{"formula": "Al2As4MgSi", "sg": "I-42m", "xc": "r2SCAN+rVV10", "enthalpy of formation [eV/atom]": -0.50}
{"formula": "Ca2Zr2S5", "sg": "P-3m1", "case": "wavelength: 633, thickness: 10", "xc": "PBE, for the best-conducting or the mean polarisation", "lowest plasmon resonance energy (max-conductivity or avg. polarization) [eV]": 11.43}
{"formula": "TlBaBr3", "sg": "R-3", "xc": "r2SCAN+rVV10", "total magnetic moment per atom [Bohr magnetons per atom]": 0.00}
{"formula": "PbFCl-type barium hydride chloride", "experiment": "volume 23.29 Å³/atom (diffraction)", "xc": "r2SCAN+rVV10", "volume [Å³/atom]": 22.9}